Simulation summary

vdW-DF run on RuNi2Ge (space group Fm-3m), on the lattice of RuNi2Cd finished: mean density of states in a window of roughly ±0.2 eV centred on E_F = 1.446 states/eV per atom, avg. Fermi velocity v_F = 2.191 10⁵ m/s, DOS spin polarization near E_F = -42.14 %, max. atomic spin moment m_s = 1.162 μ_B
r2SCAN run on Sn3Si4Ge7 (space group No. 160), biaxially strained by +1.5% in the (0001) plane finished: strain energy = 5.180 meV atom⁻¹, average of the two in-plane principal stresses (tension taken as positive) = 2.221 GPa
PBE run on rhombohedral lanthanum aluminate (space group No. 167), under uniaxial strain of +2.4% in the [1-100] direction finished: calculated electronic band gap = 3.57 eV; vs observed: unstrained LaAlO3 (R-3c): band gap = 5.6 eV (single crystal, optical measurement)
PET-OMat-S (machine-learned potential) run on Co2SiGe (space group P4/mmm), -2% uniaxial strain along [110] finished: volume per atom = 11.6 Å³/atom
PBE run on Li6MnCl8 (space group No. 225) finished: max. atomic spin moment m_s = 4.435 μ_B
RPBE run on Sn5C3Ge2 (space group No. 160), at a pressure of 2.5 GPa finished: volume per atom = 21.1 Å³/atom
PBE run on AlWMo (space group No. 44) finished: volume per atom = 15.7 Å³/atom
HSE06 run on Ge2BiSbTe5 (space group Cm), -1.5% biaxial strain in the (001) plane finished: calculated minimum vertical band gap = 0.442 eV
PBE run on PbCdTe2 (space group R-3m), +1% biaxial strain in the (0001) plane finished: strain energy = 1.116 meV atom⁻¹, average of the two in-plane principal stresses (tension taken as positive) = 0.606 GPa
PBE run on Li2InFeSe4 (space group F222) finished: theoretical density = 4.976 g/cm^3, mean nearest-neighbour distance = 2.611 angstrom, lattice parameter along the a axis = 7.766 angstrom, cell parameter along the b axis = 7.769 angstrom, c-axis length = 11.07 angstrom, mean first-shell distance ⟨R⟩ for the Se site = 2.730 angstrom
PBEsol run on CoCuNiSn (space group F-43m) finished: formation energy = 0.03 eV atom⁻¹
PET-OMat-S (machine-learned potential) run on SiSn (space group No. 69), biaxially strained by -2.4% in the (010) plane finished: volume per atom = 28.4 Å³/atom